LiH2N (P42/ncm) | PBE+D3 (remark: doubtful: it includes the strain energy of another functional's geometry) | formation energy -0.62 eV atom⁻¹ [experimental value: LiH2N (tetragonal, I-4): formation enthalpy -182 kJ/mol (298 K)]
Zn3InGaO6 (R3m) | DFT-PBE | mean atomic volume 12.3 Å³/atom
trigonal Cd₂HgS₂Se (P3m1), +1.6% biaxial strain in the (0001) plane | PBE+D3(BJ) | mean atomic volume 27.2 Å³/atom
cubic Cl₆K₃Sc (Fm3̄m) | DFT-PBEsol (remark: doubtful) | hole eff. mass (directional harmonic avg.) 2.100 m0
cubic MoO₆W (Fm3̄m), +1% biaxial strain in the (001) plane | PET-OMat-S (machine-learned potential) | strain energy per atom 4.902 meV atom⁻¹ | average in-plane stress (σ_xx + σ_yy)/2 (tensile > 0) 5.464 GPa
half-Heusler TiCoSb (F-43m) | DFT-PBE | bulk elastic modulus 142 GPa
tetragonal Ag₃Ni (P4/mmm) | DFT-PBEsol (remark: doubtful) | DOS within ~0.2 eV of E_F 0.554 states/eV per atom
rhombohedral AlAsGaSb (R3m), -0.8% biaxial strain in the (0001) plane | DFT-PBE | strain energy per atom 1.376 meV atom⁻¹ | average in-plane stress (σ_xx + σ_yy)/2 (tensile > 0) -1.044 GPa
wurtzite AlAs (P6₃mc), -0.75% uniaxial strain along [1-100] | DFT (LDA) | wavenumber of the lowest-lying optical phonon at the Brillouin zone centre (negative if imaginary) 67.31 1/cm | mean clamped-ion dielectric constant 9.460 | static refractive index n(0) averaged over directions 3.076 [experimental value: unstrained AlAs (F-43m): electronic permittivity 8.16; unstrained AlAs (zincblende, F-43m): refractive index 3.2 (298 K)]
hexagonal C₂SiSn (P6₃mc), +4.5% shear strain between [1-100] and [0001] | revPBE (remark: doubtful) | CBM effective mass 0.31 m0
Sn2GeSe3 (P-3m1), +3% biaxial strain in the (10-10) plane | PET-OMAD-S (machine-learned potential) | mean atomic volume 25.2 Å³/atom
monoclinic C₃Ta₂Zr (C2/m) | DFT-r2SCAN | mean atomic volume 11.7 Å³/atom
orthorhombic CGe₂Si₂Sn (Imm2), +0.8% uniaxial strain along [010] | DFT (LDA) | lattice constant a 3.766 angstrom | b lattice parameter 11.22 angstrom | cell parameter along the c axis 5.304 angstrom | ρ_calc 4.922 g/cm^3 | average nearest-neighbor distance 2.103 angstrom | shortest C–neighbor distance in the first coordination shell 1.878 angstrom
hexagonal C₂SiTi (P6₃mc), on the lattice of ZrSiC2 | DFT-PBE | theoretical lowest direct bandgap 1.230 eV
trigonal Ge₂SiSn (P3m1) | DFT-r2SCAN | wavenumber of the lowest-lying optical phonon at the Brillouin zone centre (negative if imaginary) 44.86 1/cm
tetragonal B₂MoV (I4₁md) | MACE-MPA-0 (machine-learned potential) (remark: without LO-TO splitting) | top zone-centre optical mode 631 1/cm
Ti4B3C (Pm), +0.8% biaxial strain in the (001) plane | PET-OMAD-S (machine-learned potential) | mean atomic volume 10.1 Å³/atom
Hf3Ag (Pm-3m) | DFT-PBEsol | wavenumber of the lowest-lying optical phonon at the Brillouin zone centre (negative if imaginary) 86.40 1/cm
CsCl-type AgZn, +2.25% uniaxial strain along [110] | DFT-PBEsol (remark: doubtful: the k-mesh, or the interpolation on it, may be too coarse) | ρ_calc 9.484 g/cm^3 | average nearest-neighbor distance 2.696 angstrom | shortest Ag–neighbor distance in the first coordination shell 2.696 angstrom | longest Ag–neighbour distance in the first coordination sphere 2.709 angstrom | mean strain normal to the load axis -0.891 %
HfSe2 (I-42d) | DFT-PBE (remark: without LO-TO splitting) | top zone-centre optical mode 237 1/cm
tetragonal Se₃W (P4/nmm) | rev-vdW-DF2 | wavenumber of the lowest-lying optical phonon at the Brillouin zone centre (negative if imaginary) -73.78 1/cm
orthorhombic S₃SeTe₂Zn₆ (Pmm2) | Stillinger-Weber (force field) | wavenumber of the lowest-lying optical phonon at the Brillouin zone centre (negative if imaginary) 43.31 1/cm
BaSrHfZrO6 (P2/m) | DFT-PBE | mean atomic volume 14.6 Å³/atom
rhombohedral BiSb (R3m), +4.5% uniaxial strain along [0001] | SCAN | mean atomic volume 33.3 Å³/atom
tetragonal Fe₂Ni₃Pt₃ (P4mm) | EAM (force field) | elastic stiffness constant C44 97.02 GPa | ν_VRH 0.370 | longitudinal wave velocity of the polycrystalline aggregate 4.169 km s⁻¹ | transverse acoustic velocity v_T in polycrystalline form 1.895 km s⁻¹ | Debye temperature (elastic) 276.3 K
Ga2PAs (R3m), on the lattice of In2PAs | DFT-PBEsol | wavenumber of the lowest-lying optical phonon at the Brillouin zone centre (negative if imaginary) 74.40 1/cm
GaAl5P3As3 (P3m1), +1% biaxial strain in the (0001) plane | PET-OMat-S (machine-learned potential) | mean atomic volume 22.5 Å³/atom
rhombohedral Hf₂O₁₀Zr₃ (R3̄m), -2% uniaxial strain along [0001] | LAK | CBM effective mass 1.05 m0
tetragonal perovskite BaO₃Ti, on the lattice of PbTiO3 | DFT-PBEsol | theoretical lowest direct bandgap 2.509 eV [experimental value: unstrained BaO3Ti (P4mm): smallest direct gap 3.05 eV (298 K, optical absorption)]
rhombohedral InLuO₃ (R32) | DFT-PBE | CBM effective mass 0.27 m0
hexagonal Ba₂Bi₂LiNa (P6̄2m) | DFT-PBE | hole eff. mass (directional harmonic avg.) 0.137 m0
monoclinic Ge₅Sn₃ (Cm) | LAK | DOS within ~0.2 eV of E_F 0.049 states/eV per atom